Calculated properties

DFT (PBE) gives cubic SrHfO3 (Pm-3m) a volume per atom of 14.2 Å^3/atom.

DFT (PBEsol) predicts that Hf2Nb3C5 (R-3m) has a DOS near EF (about ±0.2 eV) of 0.303 states/eV per atom.

r2SCAN meta-GGA gives BiPFe2O6 (R3m) (no spin) a DOS near EF (about ±0.2 eV) of 0.707 states/eV per atom.

DFT (PBE) predicts that Pd3Co3Sn2 (R-3m) has a formation energy from the elements of -0.10 eV/atom.

GLLB-SC gives InGaSSe (P3m1) (-3% biaxial strain in the (0001) plane) (remark: doubtful) an average electron effective mass of 0.18 m_0.

MACE-MPA-0 (machine-learned potential) gives FeCoPt2 (I-4m2) a compression modulus of 221 GPa.

optB86b-vdW predicts that kochkarite (PbBi4Te7) (P-3m1) (+1.5% biaxial strain in the (0001) plane) has a calculated bandgap energy of 0.26 eV. In experiments on unstrained PbBi4Te7 (P-3m1), the band gap is 0.2 eV.

SCAN predicts that Si3CSn2 (P3m1) (+1.5% biaxial strain in the (0001) plane) (remark: doubtful: the average over energy may be far from the value at the Fermi level itself, and can even change the other way) has a DOS near EF (about ±0.2 eV) of 0.081 states/eV per atom.

GFN1-xTB (tight binding) gives In4AsN3 (Cm) a volume per atom of 19.4 Å^3/atom.

PET-OMat-S (machine-learned potential) predicts that SbAuNiSn (P3m1) has a C44 of 33.77 GPa, a Poisson's ratio (Hill) of 0.340, a polycrystalline P-wave velocity of 3.661 km/s, an isotropic aggregate VS of 1.802 km/s and a θD from elastic constants of 220.2 K.

GW (G0W0@PBE) gives anatase HfO2 (-3% biaxial strain in the (001) plane) a calculated bandgap energy of 6.54 eV. Experiment gives unstrained HfO2 (monoclinic, P21/c) a band gap of 5.7 eV.

PW91 gives Hf2WTiO8 (Pm) (-2.4% biaxial strain in the (001) plane) a total magnetic moment per atom of 0.04 μB/atom.

DFT (PBEsol) predicts that Ca3ZnO4 (P4/mmm) (on the lattice of Ca3CdO4) (remark: without LO-TO splitting) has a highest optical phonon frequency at Γ of 563 cm⁻¹.

DFT (PBEsol) gives Fe2Co (I4/mmm) (remark: not the ground state) a ρ of 8.963 g cm⁻³, a mean distance to the closest neighbouring atom of 2.439 Å, a lattice parameter a of 2.444 Å, a c-axis lattice parameter of 10.59 Å and an average distance from the Co site to its 12 nearest neighbors of 2.440 Å.

LDA+U predicts that ordered Ge0.5Sn0.5O (P4mm) has an average electron effective mass of 0.26 m_0.

DFT (PBE) predicts that PbSiGe2 (R3m) has a DOS near EF (about ±0.2 eV) of 0.154 states/eV per atom, a Fermi velocity averaged over the Fermi surface of 5.952 10⁵ m/s, a GH of 26.40 GPa, a Young's modulus (Voigt–Reuss–Hill average) of 66.93 GPa, a C11 of 83.80 GPa and a C12 of 31.09 GPa.

optB88-vdW gives CuGe2SnTe5 (P3m1) a DOS near EF (about ±0.2 eV) of 0.710 states/eV per atom.

r²SCAN+rVV10+SOC predicts that a two-dimensional structure of PbO (+1.5% biaxial strain in its plane) has an energy difference ΔE with respect to the unstrained lattice of 3.485 meV atom⁻¹ and a mean in-plane 2D stress (positive = tensile) of 0.932 N/m.

DFT (PBE) gives Co2AgPd (P-6m2) (-1.6% uniaxial strain along [1-100]) a lattice parameter a of 2.673 Å, a c-axis lattice parameter of 26.61 Å, a ρ of 9.933 g cm⁻³, a mean distance to the closest neighbouring atom of 2.648 Å, a shortest bond length from Pd to its first coordination sphere of 2.626 Å and a longest Pd bond length in the first coordination shell of 2.721 Å.

PBE+D3(BJ) predicts that HAlO2 (Cmc2_1) has a lowest optical phonon frequency at Γ (imaginary shown as negative) of 226.4 cm⁻¹, a mean electronic dielectric constant ε∞ of 2.905 and a mean long-wavelength refractive index of 1.704. Experiment gives it a refractive index of 1.646 (at 589 nm, least principal value, optical mineralogy).

SevenNet-l3i5 (machine-learned potential) gives Pd3Cu3Sn2 (R-3m) a volume per atom of 15.8 Å^3/atom.

DFT-LDA gives Ba2SrTi3O9 (Pm) (+1.6% biaxial strain in the (001) plane) (remark: doubtful) an orientationally averaged effective hole mass (harmonic average) of 1.232 m_0.

DFT (PBEsol) gives InGaAs2 (P3m1) a ρ of 5.455 g cm⁻³, a mean distance to the closest neighbouring atom of 2.503 Å, a lattice parameter a of 4.142 Å, a c-axis lattice parameter of 6.850 Å and an average distance from the As site to its 4 nearest neighbors of 2.549 Å.

DFT-LDA predicts that HfTa2C3 (P-3m1) (-1.5% uniaxial strain along [1-100], other dimensions held) has a DOS near EF (about ±0.2 eV) of 0.277 states/eV per atom.